Calculated properties

crystal; symmetry; lab value; theory; formation enthalpy [eV/atom]
PGO (Pb5Ge3O11); No. 143; -; r2SCAN; -1.57
L21 InMnCu2; -; -; rVV10; 0.12
W5Si3-type Cr5Si3; -; formation enthalpy -270 kJ/mol; r2SCAN+rVV10; -0.21
InBr; Cmcm; formation enthalpy -175.3 kJ/mol (298.15 K); vdW-DF-cx; -0.66
cubic triiron tetraoxide; -; formation enthalpy -1118.4 kJ/mol (magnetite, 298.15 K); vdW-DF3-opt2; -1.42
1T-germanium(II) iodide; -; formation enthalpy -77.83 kJ/mol, or -0.2689 eV/atom (powder, 298 K, solution calorimetry); revPBE+D3; -0.34
rock-salt rubidium hydride; No. 225; formation enthalpy -52.3 kJ/mol (powder, tabulated standard enthalpy of formation); optB86b-vdW; -0.26
SrNa2GeS4; No. 161; -; r2SCAN; -1.39
NbS2Cl2; C2/m; -; LDA; -1.23
vysotskite (PdS); P42/m; formation enthalpy -18 kcal/mol (298 K); r2SCANh; -0.52
D024 Pd3Hf; -; formation enthalpy -354 kJ/mol (powder, direct synthesis calorimetry); PBE0; -1.03
Ca4Al6WO16; I-43m; -; r2SCAN; -3.19